Calculations on TaVGe in Imma, #74 (-0.8% uniaxial strain parallel to [100]) with DFT-HSE06 yield a density of states within about 0.2 eV of the Fermi energy of 0.391 states/eV per atom, an energy relative to the unstrained structure of 0.974 meV/atom and a longitudinal stress in uniaxial tension (+) or compression (−) of -2.497 GPa. With DFT-PBEsol, we obtain for MgCoIrSn in F-43m, #216 (remark: without LO-TO splitting) a top zone-centre optical mode of 307 cm^-1. With DFT-PBEsol, we obtain for CaAu2SiS4 in I222 (remark: doubtful: it relaxed to a cell whose proportions differ from the given one's by over 8%) a formation energy of -0.77 eV atom⁻¹. Calculations on Hf5C4Se in R-3m with DFT-PBEsol yield a density of states within about 0.2 eV of the Fermi energy of 0.409 states/eV per atom. With DFT-HSE06, we obtain for FeIr<sub>7</sub> in Fm-3m, #225 a density of states within about 0.4 eV of the Fermi energy of 0.620 states/eV per atom and a maximum atom-resolved spin moment of 3.741 Bohr magnetons. With DD-RSH-CAM, we obtain for K2Ti4O9 in C2/m (-2.4% uniaxial strain along [010]) a theoretical E<sub>gap</sub> of 6.72 eV. Measurements on unstrained K2Ti4O9 (C2/m) find a band gap of 3.54 eV (optical absorption edge). Calculations on MgAl<sub>2</sub>SiO<sub>6</sub> in R-3, #148 with MN12-SX yield a theoretical direct gap E<sub>g</sub>,dir of 8.239 eV and a hole effective mass m<sub>h</sub>* harmonically averaged over directions of 1.886 mₑ. With r2SCAN+rVV10, we obtain for CrF<sub>6</sub> in R-3, #148 an a of 4.691 Å, a c of 12.88 Å, a ρ of 3.370 g/cm^3, a ⟨d<sub>NN</sub>⟩ of 1.739 Å, a minimum first-shell distance around Cr of 1.739 Å and a longest center-to-vertex distance in the Cr coordination polyhedron of 1.739 Å. With OFR2, we obtain for ordered Hf<sub>0.5</sub>Ti<sub>0.5</sub>Pd<sub>2</sub> in P4/mmm, #123 a density of states within about 0.4 eV of the Fermi energy of 0.588 states/eV per atom. With LAK, we obtain for ZnIn<sub>2</sub>SnN<sub>4</sub> in Pm, #6 a V/N of 15.1 Å³ per atom. Calculations on AgRa<sub>2</sub>ReO<sub>6</sub> in Fm-3m, #225 with DFT-r2SCAN yield a formation energy of -2.14 eV atom⁻¹. Calculations on Y<sub>2</sub>Bi<sub>4</sub>O<sub>9</sub> in C2/m, #12 with EV93 yield a conduction-band effective mass of 1.15 mₑ. With DFT-HSE06, we obtain for Ga2Al3P5 in R3m a theoretical E<sub>gap</sub> of 2.26 eV. Calculations on CaPt<sub>3</sub>Si<sub>2</sub> in P6/mmm, #191 with DFT-r2SCAN yield a density of states within about 0.2 eV of the Fermi energy of 0.468 states/eV per atom, an arithmetic mean of the Voigt and Reuss shear moduli of 58.56 GPa, a VRH-averaged elastic modulus E of 157.0 GPa, a C<sub>12</sub> of 113.5 GPa, a C<sub>13</sub> of 133.9 GPa and a C<sub>44</sub> of 62.77 GPa. With SCAN+rVV10, we obtain for Li2InBS4 in Ama2 a hole effective mass m<sub>h</sub>* harmonically averaged over directions of 1.085 mₑ. With DFT-r2SCAN, we obtain for Pd<sub>2</sub>PtHg<sub>2</sub>O<sub>8</sub> in C2/m, #12 a lowest photon energy hν with α ≥ 10 μm⁻¹ of 1.628 eV, a reflectivity at 589 nm of 31.12 %, a n at 589 nm of 3.252, an optical extinction coefficient at a wavelength of 589 nm of 0.899 and a n at 193 nm of 1.021.